DFT results

At the r2SCAN+U level, CaV(PO<sub>4</sub>)<sub>2</sub> (C2/m) shows a largest atomic moment of 0.81 μB, a magnetisation of 0.00 T and a lead of parallel spins over the best other order of -2 meV per magnetic atom.

At the the study of adsorption in HSE06 (starting from r2SCAN's structures) level, a (01-11)-oriented Ir<sub>3</sub>Si<sub>2</sub> surface (P-3m1) shows an adsorption energy of H by HSE06 of -0.603 eV, an adsorption energy of CO by HSE06 of -1.96 eV and an adsorption energy of H less that of CO by HSE06 of 1.36 eV.

According to r2SCAN, Mg2ZrIn3 (Cmmm) has a calculated band gap of 0.0 eV.

At the HSE06 level, CuZn<sub>2</sub>GaS<sub>4</sub> (Cm) shows a volume of 20 Å³/atom. In experiments on CuZn2GaS4 (I-42m), the volume is 19.03 Å³/atom (299 K, diffraction).

At the r2SCAN level, Ba<sub>2</sub>ZrTiO<sub>6</sub> (Fm-3m) shows a magnetic moment of 0.0 μB/atom.

According to r2SCAN, a (211)-oriented Ta<sub>2</sub>Ga surface (I4/mcm) (slab: large) has an adsorption energy of H by r2SCAN of -1.17 eV.

At the r2SCAN+rVV10 level, Cu<sub>2</sub>HgSe<sub>3</sub> (R3m) shows a formation energy of -0.1 eV/atom.

According to the study of adsorption in BEEF-vdW (on RPBE's structures), a (010)-oriented Mn<sub>5</sub>Fe<sub>2</sub> surface (C2/c) has a spread of the adsorption energy of O over BEEF-vdW's ensemble of 0.25 eV.

According to r2SCAN+U, Mg<sub>2</sub>NiO<sub>3</sub> (C2/m) has a magnetic moment of 0.0 μB/atom.

At the r2SCAN level, Lu5C2Cl9 (P-1) shows a magnetic moment of 0.0 μB/atom.

At the r2SCAN, from the Fermi surface level, MnNi<sub>7</sub> (Fm-3m) shows a mean plasma frequency of 6.35 eV.

At the r2SCAN+U+rVV10 level, RbKMnCl<sub>4</sub> (P2<sub>1</sub>/m) shows a density of 2.54 g/cm³ and an energy above competing phases of 47 meV/atom.